| formula | symmetry | system | functional | remark | result | observed |
|---|---|---|---|---|---|---|
| MnFePd$_{3}$Ni$_{3}$ | #99 | - | DFT (PBE) | - | unit-cell edge length a 3.777 angstrom; c-axis length 7.358 angstrom; density ρ 9.587 g/cm³; mean distance to the closest neighbouring atom 2.575 angstrom | - |
| AlB$_{2}$P$_{2}$Sb | #156 | - | MACE-MPA-0 (machine-learned potential) | - | bulk modulus K 89 GPa | - |
| MnZn$_{3}$ | #194 | - | DFT (LDA) | - | net magnetic moment μ 0.65 Bohr magnetons per atom | - |
| HfSi | #65 | - | DFT (PBEsol) | - | V/N 16.9 Å3/atom | HfSi (Pnma): volume 16.97 Å³/atom (diffraction) |
| Ge$_{8}$SSe$_{7}$ | #8 | -0.75% uniaxial strain along [010] | GLLB-SC | - | conduction-band effective mass 0.26 m₀ | - |
| PbZnTe$_{2}$ | #115 | - | PET-MAD-S 1.6+D3(BJ) (machine-learned potential) | doubtful: the cell is unstable against strain in DFT | second-order elastic constant C$_{11}$ 49.18 GPa; second-order elastic constant C$_{12}$ 21.71 GPa; second-order elastic constant C$_{13}$ 33.98 GPa; second-order elastic constant C$_{33}$ 61.89 GPa; second-order elastic constant C$_{44}$ -44.88 GPa | - |
| BiSbTe2 | P3m1 | - | PBE+D3(BJ) | - | V/N 32.4 Å3/atom | - |
| SnGe | #186 | - | GFN1-xTB (tight binding) | - | bulk modulus K 65 GPa | - |
| BAl$_{3}$As$_{4}$ | #215 | - | PET-OMat-S (machine-learned potential) | - | E$_{f}$ -0.24 eV per atom | - |
| CaZn$_{3}$S$_{4}$ | #156 | - | DFT (PBEsol) | - | density ρ 3.513 g/cm³; mean distance to the closest neighbouring atom 2.357 angstrom; unit-cell edge length a 3.886 angstrom; c-axis length 13.17 angstrom; mean bond length between the Ca site and its 4 nearest neighbours 2.619 angstrom | - |
| Ta2NbMoP4 | P3m1, No. 156 | +4.5% equibiaxial strain in (0001) | DFT (r2SCAN) | - | DOS near E$_{F}$ (about ±0.2 eV) 0.263 states/eV per atom; strain energy per atom 55.93 meV per atom; avg. in-plane stress (+ = tension) 12.32 GPa | - |
| LuNi4P2 | P42/mnm | -0.75% biaxial strain in the (100) plane | MACE-MPA-0 (machine-learned potential) | - | strain energy per atom 1.149 meV per atom; avg. in-plane stress (+ = tension) -1.964 GPa | - |